First-principles data

Crystal, Space group, System, expt., Method, Result
Sr(ClO3)2, Fdd2, -, "density 3.15 g/cm³ (orthorhombic, single crystal)", DFT (r2SCAN), density 3.11 g/cm³; energy above competing phases 115 meV/atom; cohesive energy 3.24 eV/atom
CoAsO4, Imma, -, -, r²SCAN+U, largest atomic moment 2.98 μB; magnetisation 0.00 T; lead of parallel spins over the best other order -33 meV per magnetic atom
CdSeO3, P21/c, -, -, G₀W₀@r²SCAN, least direct gap by G0W0 from r2SCAN 6.01 eV; excess of the least direct gap over the band gap by G0W0 from r2SCAN 0.00 eV
LiMnPO5, R32, -, -, r²SCAN+U, density 3.53 g/cm³; energy above competing phases 77 meV/atom
NaLu2NbO6, Pc, -, -, hybrid DFT (HSE06), magnetic moment 0.00 μB/atom
Eu2AlTaO6, Fm-3m, -, -, DFT (PBE), shear modulus 98.3 GPa; Young's modulus 248 GPa
CeZnSi, P6_3/mmc, -, -, DFT (PBE), magnetic moment 0.00 μB/atom
NaNi2GeO6, C2/m, compare: mixture, -, LDA against the same mixture, energy in LDA above the mixture of its competing phases 20 meV per atom
Ba2AgTeO6, I4/m, -, -, DFT (r2SCAN), largest atomic moment 0.41 μB; magnetisation 0.00 T; lead of parallel spins over the best other order -10 meV per magnetic atom
monazite lanthanum chromate(V), -, -, -, r²SCAN+U, formation energy -2.79 eV/atom
SrAs, P-62m, -, -, DFT (r2SCAN), computed least direct gap 1.11 eV
HfIrBe, Pnma, -, -, DFT (PBE), density 14.34 g/cm³; cohesive energy 6.59 eV/atom; states at Fermi level 0.55 per eV per atom
Li6Pt3Sn, R3m, -, -, DFT (r2SCAN), density 8.47 g/cm³; energy above competing phases 26 meV/atom; cohesive energy 3.56 eV/atom; states at Fermi level 0.30 per eV per atom
KRhTlH7, Cm, -, -, DFT (r2SCAN), density 4.07 g/cm³; energy above competing phases 60 meV/atom; cohesive energy 2.58 eV/atom
K2NiMn2S4, C222, -, -, DFT (r2SCAN), largest atomic moment 4.03 μB; magnetisation 0.00 T; lead of parallel spins over the best other order -4 meV per magnetic atom
CuMnVO4, Cmcm, -, "volume 11.67 Å³/atom (293 K, diffraction)", r²SCAN+rVV10, volume 11.2 Å³/atom
NiPt3S4, P42/m, -, -, DFT (r2SCAN), volume 16.6 Å³/atom
CsCrP2S7, C2, -, -, DFT (r2SCAN), magnetic moment 0.00 μB/atom
lithium metaborate (LiBO2), P2_1/c, -, volume 9.26 Å³/atom (diffraction), r²SCAN+rVV10, volume 8.9 Å³/atom
Co3Ni3Pt2, R-3m, -, -, DFT (r2SCAN), magnetic moment 1.13 μB/atom
Cu2B2SeS3, P222_1, -, -, DFT (r2SCAN), formation energy -0.37 eV/atom
TlLuSe2, P6_3/mmc, -, -, DFT (r2SCAN), formation energy -1.52 eV/atom
Mg2ZnP2, P-3m1, -, -, r²SCAN+rVV10, density 3.22 g/cm³; energy above competing phases 13 meV/atom; cohesive energy 3.11 eV/atom
Cs2YbCl4, I4/mmm, -, -, DD-r²SCANH with spin-orbit coupling, computed band gap 4.28 eV